Calculated properties

DFT (PBEsol) run on rhombohedral SnSi3 [R3m] finished: frequency of the lowest Γ-point optical mode (negative values denote imaginary frequencies) = 73.53 cm^-1
PBE+D4 run on monoclinic MgZnSi2N4 [Pc] finished: calculated min. direct gap = 3.864 eV
DFT (PBE) run on InGa2NAs2 [P3m1] finished: average volume per atom = 21.4 Å3/atom
HSE06@PBE run on trigonal K2PtC2 [P-3m1], +3% [11-20] uniaxial strain, lateral dimensions fixed finished: calculated band gap = 1.64 eV
DFT (PBEsol) run on orthorhombic chromium dichloride (CrCl2) [Pnn2] finished: ΔEf = -0.95 eV/atom; vs measured: CrCl2 (Pnnm): formation enthalpy -395 kJ/mol, or -1.36 eV/atom (298 K)
DFT (r2SCAN) run on tetragonal CrNbF6 [I4/mmm], under biaxial strain of +3% in the (001) plane finished: average volume per atom = 17.9 Å3/atom; vs measured: unstrained CrNbF6 (I4/mmm): volume 16.22 Å³/atom (293 K, diffraction)
MACE-MPA-0 (machine-learned potential) run on dolomite-type MgCdC2O6 finished: average volume per atom = 10.7 Å3/atom; vs measured: volume 10.30 Å³/atom (diffraction)
DFT (PBEsol) run on triclinic TaNbO5 [P1], P1-type order, 67% pairs of dissimilar atoms (remark: doubtful: it includes the strain energy of another functional's geometry) finished: relative energy vs. Pm ordering = -2.605 meV per atom
GW (G₀W₀@PBE) run on Mg2SSe [P4/mmm], -0.75% uniaxial strain along [110] finished: calculated min. direct gap = 3.607 eV
MACE-MPA-0 (machine-learned potential) run on rhombohedral CdZnSiGeO6 [R3] finished: ΔEf = -1.91 eV/atom
rev-vdW-DF2 run on monoclinic Ge4SSe2Te [Pm] finished: effective mass of electrons = 0.25 m_0
DFT (PBE) run on cubic GeAl2O4 [Fd-3m] (remark: doubtful: it includes the strain energy of another functional's geometry) finished: ΔEf = -2.25 eV/atom
HSE06@PBE run on rock-salt magnesium telluride finished: calculated min. direct gap = 2.945 eV; vs measured: MgTe (F-43m): band gap 3.6 eV
DFT (PBE) run on Ta3TiC4 [Pmmm], +3% uniaxial strain along [010] (remark: doubtful: the k-mesh, or the interpolation on it, may be too coarse) finished: density of states N(E) averaged over approximately EF ± 0.2 eV = 0.338 states/eV per atom
DFT (PBEsol) run on tetragonal Mg4SSeTe2 [P-42m], under biaxial strain of +1% in the (001) plane finished: perpendicular strain ε⊥ along the (001) normal = -1.535 %
PBE+D3(BJ) run on hexagonal WMo2ReS8 [P-6m2], under biaxial strain of -1.2% in the (0001) plane finished: perpendicular strain ε⊥ along the (0001) normal = 0.687 %